BaIn₂ intermetallic (space group Fd3̄m); r2SCAN; unit-cell edge length a 9.078 angstrom; crystallographic density D_x 6.515 g/cm3; ⟨d_NN⟩ 3.394 angstrom
gamma-Mg₂GeO₄; r2SCAN; unit-cell edge length a 8.242 angstrom; crystallographic density D_x 4.395 g/cm3; ⟨d_NN⟩ 1.864 angstrom; shortest center-to-vertex distance in the Mg coordination polyhedron 2.060 angstrom; longest Mg–neighbour distance in the first coordination sphere 2.060 angstrom [experiment: a = 8.255 Å (spinel), density = 4.38 g/cm³ (spinel)]
VRh (space group P4/mmm); r2SCAN; unit-cell edge length a 2.719 angstrom; lattice constant c 3.624 angstrom; crystallographic density D_x 9.534 g/cm3; ⟨d_NN⟩ 2.642 angstrom [experiment: a = 2.749, c = 3.595 Å (diffraction)]
SO2 (space group P212121); r2SCAN+D3(BJ) (remark: doubtful); unit-cell edge length a 4.231 angstrom; lattice parameter b 5.695 angstrom; lattice constant c 8.568 angstrom
Pt4NiAu (space group P4/mmm); PBEsol; unit-cell edge length a 2.762 angstrom; lattice constant c 11.49 angstrom; crystallographic density D_x 19.64 g/cm3; ⟨d_NN⟩ 2.669 angstrom
Ba1 C1 N2 (space group C2/m); PBEsol; unit-cell edge length a 7.366 angstrom; lattice parameter b 4.253 angstrom; lattice constant c 5.640 angstrom; crystallographic density D_x 3.702 g/cm3; ⟨d_NN⟩ 1.624 angstrom; average distance from Ba to its 6 nearest neighbors 2.778 angstrom [experiment: Ba1 C1 N2 (orthorhombic, Pn21a or Pnma): density = 3.11 g/cm³ (single crystal, X-ray density, X-ray diffraction)]
mercury zinc telluride Hg₅Zn₂Te₇ (space group I4̄m2); r2SCAN; unit-cell edge length a 4.550 angstrom; lattice constant c 45.20 angstrom; crystallographic density D_x 7.196 g/cm3; ⟨d_NN⟩ 2.768 angstrom
tantalum niobium vanadium nitride TaNb₂VN₄ (space group Pmm2); r2SCAN; unit-cell edge length a 2.827 angstrom; lattice parameter b 5.798 angstrom; lattice constant c 5.024 angstrom; crystallographic density D_x 9.550 g/cm3; ⟨d_NN⟩ 2.172 angstrom
ZrWN2 (space group P-6m2); r2SCAN; unit-cell edge length a 3.650 angstrom; lattice constant c 4.424 angstrom; crystallographic density D_x 9.861 g/cm3; ⟨d_NN⟩ 2.107 angstrom
Al1 B1 O4 Zn1 (space group I4̄), (001) biaxial strain, ε = -1.6%; r2SCAN; unit-cell edge length a 4.426 angstrom; lattice constant c 7.140 angstrom; crystallographic density D_x 3.969 g/cm3; ⟨d_NN⟩ 1.585 angstrom; shortest center-to-vertex distance in the Al coordination polyhedron 1.761 angstrom; longest Al–neighbour distance in the first coordination sphere 1.761 angstrom
ordered Sn₀.₁₂₅Si₀.₈₇₅ (space group P3m1); r2SCAN; unit-cell edge length a 3.925 angstrom; lattice constant c 13.05 angstrom; crystallographic density D_x 3.007 g/cm3; ⟨d_NN⟩ 2.388 angstrom
Mg6ZnO7 (space group R-3m); r2SCAN; unit-cell edge length a 2.975 angstrom; lattice constant c 50.99 angstrom; crystallographic density D_x 4.118 g/cm3; ⟨d_NN⟩ 2.099 angstrom; shortest center-to-vertex distance in the O coordination polyhedron 2.086 angstrom; longest O–neighbour distance in the first coordination sphere 2.134 angstrom